Computed values

PET-OMat-S (machine-learned potential) gives CaMg2Bi2 (space group P-3m1) (-1% uniaxial strain along [1-100]) a lowest optical phonon at the zone centre (negative if imaginary) of 52.69 cm⁻¹.
PBEsol gives ZrTiN2O (space group Cm) (at 10 GPa) a hole mass (harmonic mean over directions) of 0.844 m_e.
rev-vdW-DF2 gives Ge2 Sb2 Te5 (space group R3m) a volume of 31 Å³ per atom.
rev-vdW-DF2 gives ordered Sn1.5Ge0.5C (space group P3m1) a density of 6.258 g/cm³, a mean distance to the nearest neighbour of 2.282 Å, a lattice constant a of 3.778 Å, a lattice constant c of 19.45 Å and a mean distance from the Sn site to its first shell of neighbours of 2.264 Å.
WC predicts that Mo1 N6 Ti3 V2 (space group Pmm2) has a density of states within about 0.4 eV of the Fermi level of 0.600 states/eV per atom.
PBE+U gives Mn1 O6 Rh3 (space group Cmmm) a largest spin moment on one atom of 4.490 μB.
PET-OMat-S (machine-learned potential) gives Hf1 O8 Si3 (space group P2) ((001)-plane biaxial strain: -0.75%) a volume of 9 Å³ per atom.
rev-vdW-DF2 predicts that Mo1 Se2 Te2 V1 (space group P-6m2) has a net magnetic moment of 0.2 μB per atom.
PBE+D4 gives In3Al3P3Sb2As (space group Amm2) (remark: doubtful: it includes the strain energy of another functional's geometry) an energy relative to the Pmm2 order of -5.807 meV/atom.
Experimentally, CdI2 (P-3m1) has a formation enthalpy of -48 kcal/mol (CdI2 type, 298 K). SevenNet-l3i5+D3(BJ) (machine-learned potential) gives 2H-CdI2 (space group P-3m1) a formation energy of -0.9 eV per atom.
Stillinger-Weber (force field) gives ordered HgS0.5Te0.5 (space group P6_3mc) a lowest optical phonon at the zone centre (negative if imaginary) of 27.86 cm⁻¹.
PBE+D3 predicts that ordered In0.5Ga0.5Se (space group R3m) (remark: doubtful: the gap is so narrow that the bands may be inverted) has a hole mass (harmonic mean over directions) of 0.103 m_e.
PBE gives Au4 Ru1 (space group R-3m) ((0001)-plane biaxial strain: +0.75%) a lattice constant a of 2.894 Å, a lattice constant c of 35.64 Å, a density of 17.13 g/cm³, a mean distance to the nearest neighbour of 2.845 Å, a shortest distance from Au to its first shell of neighbours of 2.812 Å and a longest distance from Au to its first shell of neighbours of 2.983 Å.
HSE06 gives Ce2 O6 Sn1 (space group P-3m1) a calculated smallest direct gap of 3.215 eV.
vdW-DF-cx predicts that Nb (space group Im-3m) has a density of states within about 0.2 eV of the Fermi level of 1.503 states/eV per atom and a mean Fermi velocity of 5.666 10⁵ m/s.
PBEsol predicts that Ba1 Cs2 I6 Sn1 (space group P4/m) has a density of 4.303 g/cm³, a mean distance to the nearest neighbour of 3.311 Å, a lattice constant a of 8.705 Å, a lattice constant c of 6.534 Å and a mean distance from the Ba site to its 6 nearest neighbours of 3.325 Å.
Experimentally, CaMnO3 (perovskite, Pnma) has an ordered moment of 2.6 μB (for Mn, neutron diffraction). PBE gives perovskite CaMnO3 (space group Pnma) (opposite spins on successive (110) layers) a largest spin moment on one atom of 2.559 μB and an energy relative to the ferromagnetic start of -52.90 meV per Mn atom.
PBEsol predicts that Br12 Pt1 Rb4 Ti1 (space group P-3m1) has a calculated band gap of 1.3 eV.
PBEsol predicts that Co1 Fe4 Ni3 (space group P4mm) ((100)-plane biaxial strain: +1.2%) has a net magnetic moment of 1.7 μB per atom.
RPBE predicts that O5 Ta2 (space group Pmm2) ((001)-plane biaxial strain: +1%) has a hole mass (harmonic mean over directions) of 1.837 m_e.
PBE+U gives ordered Rb0.5Li3.5MnO3 (space group C2/m) a formation energy of -1.9 eV per atom.
Experiment gives unstrained Li2BeSiO4 (Pc) a volume of 8.88 Å³/atom (diffraction). optB88-vdW predicts that β-Li2BeSiO4 (+0.75% [010] uniaxial strain) has a volume of 9 Å³ per atom.
In experiments on InN (P63mc), the volume is 15.39 Å³/atom (diffraction). LDA predicts that rock-salt InN (space group Fm-3m) has a volume of 12 Å³ per atom.
PBEsol predicts that ordered Cd0.4Zn0.6S0.8Se0.2 (space group R3m) ((0001)-plane biaxial strain: -3.6%) has a mean electron effective mass of 0.11 electron masses.
MACE-MPA-0 (machine-learned potential) gives Co1 Fe6 Pd1 (space group Amm2) (shear strain of +2.25% between the [100] and [010] directions) an energy relative to the unstrained cell of 2.379 meV/atom and a shear stress of 2.741 GPa.
PBE predicts that Al4 Cu3 Ni1 Ti4 (space group Pm) ((001)-plane biaxial strain: +1.5%) has a density of states within about 0.4 eV of the Fermi level of 0.840 states/eV per atom, a spin polarisation near the Fermi level of 3.58 %, a largest spin moment on one atom of 0.837 μB, an energy relative to the unstrained cell of 4.977 meV/atom and a mean in-plane stress, positive in tension of 3.690 GPa.
PBE predicts that ScTaN2F2 (space group P-4m2) has a volume of 12 Å³ per atom.
PBE predicts that LaYRh6Al4 (space group P6/mmm) (remark: doubtful) has a density of states within about 0.4 eV of the Fermi level of 0.513 states/eV per atom.
BLYP+D3(BJ) predicts that Al1 Ga1 O3 (space group Cm) ((100)-plane biaxial strain: +2%) has a hole mass (harmonic mean over directions) of 3.687 m_e.
revPBE gives Cd1 Pb1 Te2 (space group I4/mcm) (pressurized to 4.5 GPa) a calculated smallest direct gap of 0.377 eV.
PBE predicts that C1 N1 Nb1 Ta1 (space group P3m1) ((0001)-plane biaxial strain: +0.5%) has a density of states within about 0.2 eV of the Fermi level of 0.420 states/eV per atom, a mean Fermi velocity of 4.512 10⁵ m/s, an energy relative to the unstrained cell of 1.059 meV/atom and a mean in-plane stress, positive in tension of 3.275 GPa.
HSE06 predicts that YScAlN3 (space group P3m1) (+2.4% uniaxial strain along [1-100]) has a calculated band gap of 1.3 eV.